Calculated properties

Calculations on PbCdS2 (P4/mmm) (at 1.5 GPa) with PBE yield a theoretical band gap of 0.00 eV. With PBE, we obtain for β-tungsten monoboride (remark: doubtful: it includes the strain energy of another functional's geometry) an energy of formation of -0.38 eV/atom. Measurements on WB (I41/amd) find a formation enthalpy of -17 kcal/mol (298 K). Calculations on La₂YLuO₆ (P3m1) (biaxially strained by -2% in the (0001) plane) with PBEsol yield an energy relative to the unstrained cell of 9.254 meV/atom and a mean in-plane stress, positive in tension of -5.198 GPa. Calculations on Pb₂ScTaO₆ (lead scandium tantalum oxide) (Pmm2) with PBEsol (remark: doubtful) yield a hole mass (harmonic mean over directions) of 0.532 m_e. Calculations on InGaP2 (P3m1) with PBEsol yield an energy of formation of -0.26 eV/atom. Calculations on Ge₄Sn (I4̄m2) with r²SCAN yield a volume of 25.2 Å³/atom. With PBEsol, we obtain for HoPtBi (F4̄3m) a net moment of 1.25 μB/atom. Calculations on HfB2 (P6/mmm) (on the lattice of TiB2) with r²SCAN yield a bulk modulus of 445 GPa. When unstrained HfB2 (P6/mmm) is measured, the bulk modulus is 210 GPa (298 K, derived from measured Young's and shear moduli; common value for TiB2, ZrB2 and HfB2). With PBE, we obtain for niccolite (nickel monoarsenide) (initially P63/mmc) a volume of 14.5 Å³/atom. When it is measured, the volume is 14.07 Å³/atom (diffraction). With PBEsol, we obtain for a sheet of Hf3VSe8 (-0.8% biaxial strain in its plane) (remark: doubtful) a mean distance to the nearest neighbour of 2.567 Å, a height between the outermost atoms of 3.285 Å, a shortest distance from V to its first shell of neighbours of 2.519 Å and a longest distance from V to its first shell of neighbours of 2.519 Å. With PBE, we obtain for FeCoB2 (I-4m2) a density of 7.129 g/cm³, a mean distance to the nearest neighbour of 1.956 Å, a lattice constant a of 2.941 Å, a lattice constant c of 14.69 Å and a mean distance from the Co site to its 7 nearest neighbours of 2.112 Å. With PBE, we obtain for GdVO4 (I41/amd) (+2% biaxial strain in the (001) plane) a net moment of 1.17 μB/atom. With SevenNet-l3i5 (machine-learned potential), we obtain for MoNbSe₄ (Cmmm) an energy of formation of -0.40 eV/atom. Calculations on AuLiI₂ (R3m) with PET-OMat-S (machine-learned potential) yield a bulk modulus of 21 GPa. Calculations on Cd3MnS4 (Pmm2) with r²SCAN+rVV10 yield a hole mass (harmonic mean over directions) of 0.518 m_e and a largest spin moment on one atom of 4.201 μB. Calculations on delafossite LuAgO₂ ([112̄0] axis strained uniaxially by +1.5%) with HSE06@PBE yield a theoretical band gap of 3.59 eV. With PBE, we obtain for a freestanding sheet of Sb₂Te₃ (antimony tritelluride) (uniaxial strain of -0.8% parallel to the shortest primitive vector) an energy relative to the unstrained cell of 0.379 meV/atom and a uniaxial stress, positive in tension of -0.454 N/m. Calculations on orthorhombic tridymite (silicon(IV) oxide) (C222₁) with PBE+D3 yield a volume of 13.8 Å³/atom. In experiments on it, the volume is 15.08 Å³/atom (diffraction). With PW91, we obtain for HfS2 (Fm-3m) a volume of 20.1 Å³/atom. With r²SCAN, we obtain for cubic calcium titanium trioxide (remark: doubtful: it includes the strain energy of another functional's geometry) an energy of formation of -3.43 eV/atom. When CaTiO3 (β) is measured, the formation enthalpy is -1660.6 kJ/mol (298 K). With PBE, we obtain for Au₂InSnSb₂ (R3m) ([0001] axis strained uniaxially by -1.5%) a lattice constant a of 4.943 Å, a lattice constant c of 22.32 Å, a density of 9.188 g/cm³, a mean distance to the nearest neighbour of 2.866 Å, a shortest distance from Sn to its first shell of neighbours of 2.848 Å and a longest distance from Sn to its first shell of neighbours of 3.463 Å. With PBEsol, we obtain for SrHF (strontium hydride fluoride) (F4̄3m) (remark: doubtful) a mean electron mass of 2.86 m_e. Calculations on CdSnO₃ (cadmium metastannate) (C2/m) with PBEsol yield a theoretical smallest direct gap of 0.652 eV. Experimentally, CdSnO3 (Pnma) has a band gap of 3.0 eV (powder). With MACE-MPA-0 (machine-learned potential), we obtain for ErGa3 (Pm-3m) (at 5 GPa) a volume of 18.1 Å³/atom. When ErGa3 (Pm-3m) at ambient pressure is measured, the volume is 18.67 Å³/atom (diffraction).